r2SCAN+rVV10 gives Sr3(BO3)P (P63/mmc) a r2SCAN-BTE κl ∥ a at 300 K of 3.48 W m-1 K-1, a r2SCAN lattice thermal conductivity κL in the b direction at 300 K from the phonon Boltzmann equation of 3.48 W m-1 K-1, a lattice thermal conductivity along the c axis at 300 K (BTE, r2SCAN) of 3.18 W m-1 K-1, a phonon MFP at 50% of cumulative κL at 300 K from the Boltzmann transport equation with r2SCAN of 41.5 nm, an isotope-pure κph at T = 300 K, averaged over directions (BTE, r2SCAN) of 3.42 W m-1 K-1 and a 4-phonon to total scattering rate ratio for heat-carrying modes (phonon BTE, r2SCAN, 300 K) of 6.2 %.
r²SCAN predicts that chalcopyrite MgSiP2 (I-42d) has a r2SCAN-BTE κl ∥ a at 300 K of 26.63 W m-1 K-1, a r2SCAN lattice thermal conductivity κL in the b direction at 300 K from the phonon Boltzmann equation of 26.63 W m-1 K-1, a lattice thermal conductivity along the c axis at 300 K (BTE, r2SCAN) of 26.11 W m-1 K-1, a phonon MFP at 50% of cumulative κL at 300 K from the Boltzmann transport equation with r2SCAN of 200.4 nm, an isotope-pure κph at T = 300 K, averaged over directions (BTE, r2SCAN) of 27.07 W m-1 K-1 and a 4-phonon to total scattering rate ratio for heat-carrying modes (phonon BTE, r2SCAN, 300 K) of 6.4 %.
r²SCAN gives Mn3OF5 (C2/m) (remark: without scattering by spins) a r2SCAN-BTE κl ∥ a at 300 K of 4.51 W m-1 K-1, a r2SCAN lattice thermal conductivity κL in the b direction at 300 K from the phonon Boltzmann equation of 3.87 W m-1 K-1, a lattice thermal conductivity along the c axis at 300 K (BTE, r2SCAN) of 3.87 W m-1 K-1, an isotope-pure κph at T = 300 K, averaged over directions (BTE, r2SCAN) of 4.23 W m-1 K-1 and a lattice thermal conductivity along the most conductive direction at 300 K (BTE, r2SCAN) of 5.09 W m-1 K-1.
r²SCAN predicts that Na2CN2 (C2/m) has a r2SCAN-BTE κl ∥ a at 300 K of 5.41 W m-1 K-1, a r2SCAN lattice thermal conductivity κL in the b direction at 300 K from the phonon Boltzmann equation of 5.64 W m-1 K-1, a lattice thermal conductivity along the c axis at 300 K (BTE, r2SCAN) of 4.44 W m-1 K-1, a phonon MFP at 50% of cumulative κL at 300 K from the Boltzmann transport equation with r2SCAN of 7.0 nm, an isotope-pure κph at T = 300 K, averaged over directions (BTE, r2SCAN) of 5.36 W m-1 K-1 and a 4-phonon to total scattering rate ratio for heat-carrying modes (phonon BTE, r2SCAN, 300 K) of 33.4 %.
r2SCAN+rVV10 predicts that molybdenum ditelluride (MoTe2) (R3m, no. 160) has a r2SCAN-BTE κl ∥ a at 300 K of 25.87 W m-1 K-1, a r2SCAN lattice thermal conductivity κL in the b direction at 300 K from the phonon Boltzmann equation of 25.87 W m-1 K-1, a lattice thermal conductivity along the c axis at 300 K (BTE, r2SCAN) of 2.09 W m-1 K-1, a phonon MFP at 50% of cumulative κL at 300 K from the Boltzmann transport equation with r2SCAN of 92.9 nm, an isotope-pure κph at T = 300 K, averaged over directions (BTE, r2SCAN) of 19.14 W m-1 K-1 and a 4-phonon to total scattering rate ratio for heat-carrying modes (phonon BTE, r2SCAN, 300 K) of 2.8 %. Experiment gives MoTe2 (P63/mmc) a thermal conductivity of 19 W/(m K) (single crystal, in the basal plane, 300 K, beam-offset TDTR) and a thermal conductivity of 2.5 W/(m K) (single crystal, along c, 300 K, TDTR).
r2SCAN+rVV10 gives HfZrS6 (Pm) a r2SCAN-BTE κl ∥ a at 300 K of 10.36 W m-1 K-1, a r2SCAN lattice thermal conductivity κL in the b direction at 300 K from the phonon Boltzmann equation of 21.58 W m-1 K-1, a lattice thermal conductivity along the c axis at 300 K (BTE, r2SCAN) of 1.79 W m-1 K-1, a phonon MFP at 50% of cumulative κL at 300 K from the Boltzmann transport equation with r2SCAN of 75.0 nm, an isotope-pure κph at T = 300 K, averaged over directions (BTE, r2SCAN) of 11.33 W m-1 K-1 and a 4-phonon to total scattering rate ratio for heat-carrying modes (phonon BTE, r2SCAN, 300 K) of 8.8 %.
r²SCAN gives BeCu2GeS4 (I-42m, no. 121) a r2SCAN-BTE κl ∥ a at 300 K of 9.48 W m-1 K-1, a r2SCAN lattice thermal conductivity κL in the b direction at 300 K from the phonon Boltzmann equation of 9.48 W m-1 K-1, a lattice thermal conductivity along the c axis at 300 K (BTE, r2SCAN) of 8.62 W m-1 K-1, a phonon MFP at 50% of cumulative κL at 300 K from the Boltzmann transport equation with r2SCAN of 127.2 nm, an isotope-pure κph at T = 300 K, averaged over directions (BTE, r2SCAN) of 9.33 W m-1 K-1 and a 4-phonon to total scattering rate ratio for heat-carrying modes (phonon BTE, r2SCAN, 300 K) of 11.5 %.
r²SCAN gives GaSr2GeP (P21/m, no. 11) a r2SCAN-BTE κl ∥ a at 300 K of 1.48 W m-1 K-1, a r2SCAN lattice thermal conductivity κL in the b direction at 300 K from the phonon Boltzmann equation of 4.26 W m-1 K-1, a lattice thermal conductivity along the c axis at 300 K (BTE, r2SCAN) of 1.33 W m-1 K-1, a phonon MFP at 50% of cumulative κL at 300 K from the Boltzmann transport equation with r2SCAN of 19.6 nm, an isotope-pure κph at T = 300 K, averaged over directions (BTE, r2SCAN) of 2.39 W m-1 K-1 and a 4-phonon to total scattering rate ratio for heat-carrying modes (phonon BTE, r2SCAN, 300 K) of 10.9 %.
r²SCAN gives MgK2O2 (Ibam, no. 72) a r2SCAN-BTE κl ∥ a at 300 K of 1.64 W m-1 K-1, a r2SCAN lattice thermal conductivity κL in the b direction at 300 K from the phonon Boltzmann equation of 1.21 W m-1 K-1, a lattice thermal conductivity along the c axis at 300 K (BTE, r2SCAN) of 6.08 W m-1 K-1, a phonon MFP at 50% of cumulative κL at 300 K from the Boltzmann transport equation with r2SCAN of 5.2 nm, an isotope-pure κph at T = 300 K, averaged over directions (BTE, r2SCAN) of 3.00 W m-1 K-1 and a 4-phonon to total scattering rate ratio for heat-carrying modes (phonon BTE, r2SCAN, 300 K) of 19.0 %.
r2SCAN+rVV10 gives Al2MgTe4 (I-4, no. 82) a r2SCAN-BTE κl ∥ a at 300 K of 4.62 W m-1 K-1, a r2SCAN lattice thermal conductivity κL in the b direction at 300 K from the phonon Boltzmann equation of 4.62 W m-1 K-1, a lattice thermal conductivity along the c axis at 300 K (BTE, r2SCAN) of 6.05 W m-1 K-1, a phonon MFP at 50% of cumulative κL at 300 K from the Boltzmann transport equation with r2SCAN of 72.9 nm, an isotope-pure κph at T = 300 K, averaged over directions (BTE, r2SCAN) of 5.26 W m-1 K-1 and a 4-phonon to total scattering rate ratio for heat-carrying modes (phonon BTE, r2SCAN, 300 K) of 8.8 %.
r²SCAN gives AlZn2CuS4 (I-42m, no. 121) a r2SCAN-BTE κl ∥ a at 300 K of 12.30 W m-1 K-1, a r2SCAN lattice thermal conductivity κL in the b direction at 300 K from the phonon Boltzmann equation of 12.30 W m-1 K-1, a lattice thermal conductivity along the c axis at 300 K (BTE, r2SCAN) of 12.49 W m-1 K-1, a phonon MFP at 50% of cumulative κL at 300 K from the Boltzmann transport equation with r2SCAN of 279.2 nm, an isotope-pure κph at T = 300 K, averaged over directions (BTE, r2SCAN) of 12.51 W m-1 K-1 and a 4-phonon to total scattering rate ratio for heat-carrying modes (phonon BTE, r2SCAN, 300 K) of 13.1 %.
r2SCAN+rVV10 predicts that Cd2MgSe2S (Cmc21, no. 36) has a r2SCAN-BTE κl ∥ a at 300 K of 3.89 W m-1 K-1, a r2SCAN lattice thermal conductivity κL in the b direction at 300 K from the phonon Boltzmann equation of 4.09 W m-1 K-1, a lattice thermal conductivity along the c axis at 300 K (BTE, r2SCAN) of 4.45 W m-1 K-1, a phonon MFP at 50% of cumulative κL at 300 K from the Boltzmann transport equation with r2SCAN of 149.2 nm, an isotope-pure κph at T = 300 K, averaged over directions (BTE, r2SCAN) of 4.22 W m-1 K-1 and a 4-phonon to total scattering rate ratio for heat-carrying modes (phonon BTE, r2SCAN, 300 K) of 20.2 %.
r2SCAN+rVV10 gives BiSbTeSe2 (R3m) a r2SCAN-BTE κl ∥ a at 300 K of 2.15 W m-1 K-1, a r2SCAN lattice thermal conductivity κL in the b direction at 300 K from the phonon Boltzmann equation of 2.15 W m-1 K-1, a lattice thermal conductivity along the c axis at 300 K (BTE, r2SCAN) of 0.73 W m-1 K-1, a phonon MFP at 50% of cumulative κL at 300 K from the Boltzmann transport equation with r2SCAN of 26.0 nm, an isotope-pure κph at T = 300 K, averaged over directions (BTE, r2SCAN) of 1.68 W m-1 K-1 and a 4-phonon to total scattering rate ratio for heat-carrying modes (phonon BTE, r2SCAN, 300 K) of 6.9 %.
r²SCAN predicts that osmium tetraphosphide (OsP4) (C2221, no. 20) has a r2SCAN-BTE κl ∥ a at 300 K of 30.49 W m-1 K-1, a r2SCAN lattice thermal conductivity κL in the b direction at 300 K from the phonon Boltzmann equation of 25.70 W m-1 K-1, a lattice thermal conductivity along the c axis at 300 K (BTE, r2SCAN) of 23.27 W m-1 K-1, a phonon MFP at 50% of cumulative κL at 300 K from the Boltzmann transport equation with r2SCAN of 147.8 nm, an isotope-pure κph at T = 300 K, averaged over directions (BTE, r2SCAN) of 26.80 W m-1 K-1 and a 4-phonon to total scattering rate ratio for heat-carrying modes (phonon BTE, r2SCAN, 300 K) of 1.5 %.
r2SCAN+rVV10 gives K2TeSe3 (P21/c, no. 14) a r2SCAN-BTE κl ∥ a at 300 K of 0.37 W m-1 K-1, a r2SCAN lattice thermal conductivity κL in the b direction at 300 K from the phonon Boltzmann equation of 0.83 W m-1 K-1, a lattice thermal conductivity along the c axis at 300 K (BTE, r2SCAN) of 0.56 W m-1 K-1, a phonon MFP at 50% of cumulative κL at 300 K from the Boltzmann transport equation with r2SCAN of 4.4 nm, an isotope-pure κph at T = 300 K, averaged over directions (BTE, r2SCAN) of 0.59 W m-1 K-1 and a 4-phonon to total scattering rate ratio for heat-carrying modes (phonon BTE, r2SCAN, 300 K) of 16.6 %.
r2SCAN+rVV10 gives β-GaS (P63/mmc) a r2SCAN-BTE κl ∥ a at 300 K of 40.27 W m-1 K-1, a r2SCAN lattice thermal conductivity κL in the b direction at 300 K from the phonon Boltzmann equation of 40.27 W m-1 K-1, a lattice thermal conductivity along the c axis at 300 K (BTE, r2SCAN) of 3.02 W m-1 K-1, a phonon MFP at 50% of cumulative κL at 300 K from the Boltzmann transport equation with r2SCAN of 138.7 nm, an isotope-pure κph at T = 300 K, averaged over directions (BTE, r2SCAN) of 29.89 W m-1 K-1 and a 4-phonon to total scattering rate ratio for heat-carrying modes (phonon BTE, r2SCAN, 300 K) of 11.6 %. Measurements on GaS (P63/mmc) find a thermal conductivity of 10 W/(m K) (single crystal, in the basal plane, 295 K, steady-state heat flow).
r²SCAN predicts that Cu2CdGeTe2S2 (C2) has a r2SCAN-BTE κl ∥ a at 300 K of 3.66 W m-1 K-1, a r2SCAN lattice thermal conductivity κL in the b direction at 300 K from the phonon Boltzmann equation of 3.78 W m-1 K-1, a lattice thermal conductivity along the c axis at 300 K (BTE, r2SCAN) of 3.75 W m-1 K-1, a phonon MFP at 50% of cumulative κL at 300 K from the Boltzmann transport equation with r2SCAN of 115.0 nm, an isotope-pure κph at T = 300 K, averaged over directions (BTE, r2SCAN) of 3.70 W m-1 K-1 and a 4ph share of heat-carrying phonon scattering at T = 300 K in r2SCAN of 14.1 %.
r²SCAN gives TaZn2N3 (Cmc21, no. 36) a r2SCAN-BTE κl ∥ a at 300 K of 21.52 W m-1 K-1, a r2SCAN lattice thermal conductivity κL in the b direction at 300 K from the phonon Boltzmann equation of 22.04 W m-1 K-1, a lattice thermal conductivity along the c axis at 300 K (BTE, r2SCAN) of 25.10 W m-1 K-1, a phonon MFP at 50% of cumulative κL at 300 K from the Boltzmann transport equation with r2SCAN of 123.1 nm, an isotope-pure κph at T = 300 K, averaged over directions (BTE, r2SCAN) of 23.91 W m-1 K-1 and a 4-phonon to total scattering rate ratio for heat-carrying modes (phonon BTE, r2SCAN, 300 K) of 6.7 %.
r²SCAN gives CaSr3O4 (Cmmm, no. 65) a r2SCAN-BTE κl ∥ a at 300 K of 7.08 W m-1 K-1, a r2SCAN lattice thermal conductivity κL in the b direction at 300 K from the phonon Boltzmann equation of 6.28 W m-1 K-1, a lattice thermal conductivity along the c axis at 300 K (BTE, r2SCAN) of 7.37 W m-1 K-1, a phonon MFP at 50% of cumulative κL at 300 K from the Boltzmann transport equation with r2SCAN of 51.0 nm, an isotope-pure κph at T = 300 K, averaged over directions (BTE, r2SCAN) of 6.93 W m-1 K-1 and a 4-phonon to total scattering rate ratio for heat-carrying modes (phonon BTE, r2SCAN, 300 K) of 9.7 %.
r²SCAN gives K2SiN2 (Ibam, no. 72) a r2SCAN-BTE κl ∥ a at 300 K of 1.44 W m-1 K-1, a r2SCAN lattice thermal conductivity κL in the b direction at 300 K from the phonon Boltzmann equation of 1.21 W m-1 K-1, a lattice thermal conductivity along the c axis at 300 K (BTE, r2SCAN) of 18.26 W m-1 K-1, a phonon MFP at 50% of cumulative κL at 300 K from the Boltzmann transport equation with r2SCAN of 11.9 nm, an isotope-pure κph at T = 300 K, averaged over directions (BTE, r2SCAN) of 7.30 W m-1 K-1 and a 4-phonon to total scattering rate ratio for heat-carrying modes (phonon BTE, r2SCAN, 300 K) of 10.1 %.
r²SCAN predicts that GaGd3O6 (Cmc21, no. 36) (remark: without scattering by spins) has a r2SCAN-BTE κl ∥ a at 300 K of 4.83 W m-1 K-1, a r2SCAN lattice thermal conductivity κL in the b direction at 300 K from the phonon Boltzmann equation of 4.05 W m-1 K-1, a lattice thermal conductivity along the c axis at 300 K (BTE, r2SCAN) of 6.14 W m-1 K-1, an isotope-pure κph at T = 300 K, averaged over directions (BTE, r2SCAN) of 5.03 W m-1 K-1 and a lattice thermal conductivity along the most conductive direction at 300 K (BTE, r2SCAN) of 6.14 W m-1 K-1. Experimentally, it has a thermal conductivity of 3.2 W/(m K) (polycrystal, 98% dense, 295 K, laser flash).
r²SCAN predicts that VCuF6 (P-1, no. 2) (remark: without scattering by spins) has a r2SCAN-BTE κl ∥ a at 300 K of 4.13 W m-1 K-1, a r2SCAN lattice thermal conductivity κL in the b direction at 300 K from the phonon Boltzmann equation of 3.17 W m-1 K-1, a lattice thermal conductivity along the c axis at 300 K (BTE, r2SCAN) of 6.10 W m-1 K-1, an isotope-pure κph at T = 300 K, averaged over directions (BTE, r2SCAN) of 4.10 W m-1 K-1 and a lattice thermal conductivity along the most conductive direction at 300 K (BTE, r2SCAN) of 6.11 W m-1 K-1.
r2SCAN+rVV10 predicts that α-arsenic triselenide has a r2SCAN-BTE κl ∥ a at 300 K of 1.75 W m-1 K-1, a r2SCAN lattice thermal conductivity κL in the b direction at 300 K from the phonon Boltzmann equation of 0.69 W m-1 K-1, a lattice thermal conductivity along the c axis at 300 K (BTE, r2SCAN) of 3.19 W m-1 K-1, a phonon MFP at 50% of cumulative κL at 300 K from the Boltzmann transport equation with r2SCAN of 17.9 nm, an isotope-pure κph at T = 300 K, averaged over directions (BTE, r2SCAN) of 1.93 W m-1 K-1 and a 4-phonon to total scattering rate ratio for heat-carrying modes (phonon BTE, r2SCAN, 300 K) of 8.6 %. Experiment gives As2Se3 (amorphous) a thermal conductivity of 0.24 W/(m K) and a thermal conductivity of 0.205 W/(m K).
r²SCAN predicts that La3NTe3 (Pnma, no. 62) has a r2SCAN-BTE κl ∥ a at 300 K of 0.75 W m-1 K-1, a r2SCAN lattice thermal conductivity κL in the b direction at 300 K from the phonon Boltzmann equation of 1.66 W m-1 K-1, a lattice thermal conductivity along the c axis at 300 K (BTE, r2SCAN) of 0.78 W m-1 K-1, a phonon MFP at 50% of cumulative κL at 300 K from the Boltzmann transport equation with r2SCAN of 14.4 nm, an isotope-pure κph at T = 300 K, averaged over directions (BTE, r2SCAN) of 1.06 W m-1 K-1 and a 4-phonon to total scattering rate ratio for heat-carrying modes (phonon BTE, r2SCAN, 300 K) of 6.6 %.
r2SCAN+rVV10 predicts that Bi2Ca2Se5 (P-3m1, no. 164) has a r2SCAN-BTE κl ∥ a at 300 K of 3.18 W m-1 K-1, a r2SCAN lattice thermal conductivity κL in the b direction at 300 K from the phonon Boltzmann equation of 3.18 W m-1 K-1, a lattice thermal conductivity along the c axis at 300 K (BTE, r2SCAN) of 0.82 W m-1 K-1, a phonon MFP at 50% of cumulative κL at 300 K from the Boltzmann transport equation with r2SCAN of 22.7 nm, an isotope-pure κph at T = 300 K, averaged over directions (BTE, r2SCAN) of 2.42 W m-1 K-1 and a 4-phonon to total scattering rate ratio for heat-carrying modes (phonon BTE, r2SCAN, 300 K) of 6.5 %.
r²SCAN gives CdMg3S4 (P-43m, no. 215) a r2SCAN-BTE κl ∥ a at 300 K of 12.83 W m-1 K-1, a r2SCAN lattice thermal conductivity κL in the b direction at 300 K from the phonon Boltzmann equation of 12.83 W m-1 K-1, a lattice thermal conductivity along the c axis at 300 K (BTE, r2SCAN) of 12.83 W m-1 K-1, a phonon MFP at 50% of cumulative κL at 300 K from the Boltzmann transport equation with r2SCAN of 91.7 nm, an isotope-pure κph at T = 300 K, averaged over directions (BTE, r2SCAN) of 13.27 W m-1 K-1 and a 4-phonon to total scattering rate ratio for heat-carrying modes (phonon BTE, r2SCAN, 300 K) of 10.8 %.
r²SCAN predicts that CuYTe2 (P2/m, no. 10) has a r2SCAN-BTE κl ∥ a at 300 K of 1.34 W m-1 K-1, a r2SCAN lattice thermal conductivity κL in the b direction at 300 K from the phonon Boltzmann equation of 2.38 W m-1 K-1, a lattice thermal conductivity along the c axis at 300 K (BTE, r2SCAN) of 1.72 W m-1 K-1, a phonon MFP at 50% of cumulative κL at 300 K from the Boltzmann transport equation with r2SCAN of 34.5 nm, an isotope-pure κph at T = 300 K, averaged over directions (BTE, r2SCAN) of 1.82 W m-1 K-1 and a 4-phonon to total scattering rate ratio for heat-carrying modes (phonon BTE, r2SCAN, 300 K) of 22.3 %.
r2SCAN+rVV10 predicts that In2TeSe (P-6m2, no. 187) has a r2SCAN-BTE κl ∥ a at 300 K of 7.70 W m-1 K-1, a r2SCAN lattice thermal conductivity κL in the b direction at 300 K from the phonon Boltzmann equation of 7.70 W m-1 K-1, a lattice thermal conductivity along the c axis at 300 K (BTE, r2SCAN) of 0.68 W m-1 K-1, a phonon MFP at 50% of cumulative κL at 300 K from the Boltzmann transport equation with r2SCAN of 67.1 nm, an isotope-pure κph at T = 300 K, averaged over directions (BTE, r2SCAN) of 5.45 W m-1 K-1 and a 4-phonon to total scattering rate ratio for heat-carrying modes (phonon BTE, r2SCAN, 300 K) of 15.8 %.
r²SCAN gives AlGaZnTe4 (I-4, no. 82) a r2SCAN-BTE κl ∥ a at 300 K of 6.06 W m-1 K-1, a r2SCAN lattice thermal conductivity κL in the b direction at 300 K from the phonon Boltzmann equation of 6.06 W m-1 K-1, a lattice thermal conductivity along the c axis at 300 K (BTE, r2SCAN) of 6.72 W m-1 K-1, a phonon MFP at 50% of cumulative κL at 300 K from the Boltzmann transport equation with r2SCAN of 110.8 nm, an isotope-pure κph at T = 300 K, averaged over directions (BTE, r2SCAN) of 6.44 W m-1 K-1 and a 4-phonon to total scattering rate ratio for heat-carrying modes (phonon BTE, r2SCAN, 300 K) of 7.9 %.
r²SCAN gives Al3Hf3N (Fd-3m, no. 227) (remark: without scattering by electrons; metallic, and in good metals electrons carry most of the heat; the lattice part leaves out scattering by electrons, so may be too high) a r2SCAN-BTE κl ∥ a at 300 K of 6.21 W m-1 K-1, a r2SCAN lattice thermal conductivity κL in the b direction at 300 K from the phonon Boltzmann equation of 6.21 W m-1 K-1, a lattice thermal conductivity along the c axis at 300 K (BTE, r2SCAN) of 6.21 W m-1 K-1, an isotope-pure κph at T = 300 K, averaged over directions (BTE, r2SCAN) of 6.28 W m-1 K-1 and a lattice thermal conductivity along the most conductive direction at 300 K (BTE, r2SCAN) of 6.21 W m-1 K-1.
r2SCAN+rVV10 predicts that SnCdCu2Te3S (Cm, no. 8) has a r2SCAN-BTE κl ∥ a at 300 K of 4.41 W m-1 K-1, a r2SCAN lattice thermal conductivity κL in the b direction at 300 K from the phonon Boltzmann equation of 4.07 W m-1 K-1, a lattice thermal conductivity along the c axis at 300 K (BTE, r2SCAN) of 3.67 W m-1 K-1, a phonon MFP at 50% of cumulative κL at 300 K from the Boltzmann transport equation with r2SCAN of 91.1 nm, an isotope-pure κph at T = 300 K, averaged over directions (BTE, r2SCAN) of 3.97 W m-1 K-1 and a 4-phonon to total scattering rate ratio for heat-carrying modes (phonon BTE, r2SCAN, 300 K) of 16.6 %.
r²SCAN predicts that CaGaO4B (Ccc2, no. 37) has a r2SCAN-BTE κl ∥ a at 300 K of 3.31 W m-1 K-1, a r2SCAN lattice thermal conductivity κL in the b direction at 300 K from the phonon Boltzmann equation of 3.00 W m-1 K-1, a lattice thermal conductivity along the c axis at 300 K (BTE, r2SCAN) of 4.07 W m-1 K-1, a phonon MFP at 50% of cumulative κL at 300 K from the Boltzmann transport equation with r2SCAN of 40.8 nm, an isotope-pure κph at T = 300 K, averaged over directions (BTE, r2SCAN) of 3.48 W m-1 K-1 and a 4-phonon to total scattering rate ratio for heat-carrying modes (phonon BTE, r2SCAN, 300 K) of 16.2 %.